Simulation summary

## Bi4Sb2Se9, 2D sheet
PBEsol results
conduction band minimum below the vacuum level: 5.06 eV

## orthorhombic In2B3As5 (space group Imm2)
PET-OMAD-S (machine-learned potential) results
volume per atom: 18.4 A^3/atom

## cubic strontium hafnate, at a pressure of 6 GPa
GW (G0W0 from PBE) results
calculated energy gap: 5.58 eV
experiment: SrHfO3 (cubic perovskite, Pm-3m) at ambient pressure: band gap = 6.1 eV

## tetragonal Rb2NaBiCl6 (space group P4/mmm)
PET-MAD-S 1.6 (machine-learned potential) results
C44: 4.25 GPa

## tetragonal InGaAl2N4 (space group P-42m)
r2SCAN results
formation energy: -0.93 eV per atom

## thortveitite-type manganese pyrovanadate
PBE0 results
magnetization M: 0.91 μ_B/atom

## tetragonal KLaZr2O6 (space group P4/mmm), keeping the KLaTi2O6 lattice
PBEsol+U results
calculated energy gap: 3.04 eV

## Ga3P2As (space group C222)
GFN1-xTB (tight binding) results
volume per atom: 22.9 A^3/atom

## trigonal ordered Ga0.5Al0.5N (space group P3m1), biaxially strained by +1.5% in the (11-20) plane, cell otherwise fixed
PBE results
conduction-band effective mass: 0.21 m₀

## tetragonal AuCu2AsS4 (space group P-42m)
TPSS results
DOS within ~0.2 eV of EF: 0.442 states/eV per atom

## rhombohedral MgInAlO4 (space group R3m), +1% axial strain in the [0001] direction
SevenNet-l3i5 (machine-learned potential) results
volume per atom: 11.6 A^3/atom

## monoclinic CaCr2GeO6 (space group Cc)
PBE+U results
lattice parameter a: 10.17 Å
b lattice parameter: 8.768 Å
length of lattice vector c: 5.153 Å
∠(a, c) of the conventional cell: 90.20 °

## zinc-blende Sn0.5Ge0.5, biaxially strained by -1.5% in the (110) plane
PBE results
DOS within ~0.2 eV of EF: 0.057 states/eV per atom
E_strain: 3.919 meV per atom
mean in-plane normal stress in the tension-positive convention: -1.460 GPa

## rutile TiO2 (space group P42/mnm), +3.6% biaxial strain in the (001) plane, other dimensions held
HSE03 results
calculated min. direct gap: 3.052 eV
experiment: unstrained TiO2 (rutile, P42/mnm): smallest direct gap = 3.2 eV

## fluorite CdF2 (space group Fm-3m)
HSE06 results
calculated min. direct gap: 5.791 eV
experiment: smallest direct gap = 8.7 eV

## orthorhombic VNbO4 (space group Cmmm)
LDA (VWN) results
magnetization M: 0.30 μ_B/atom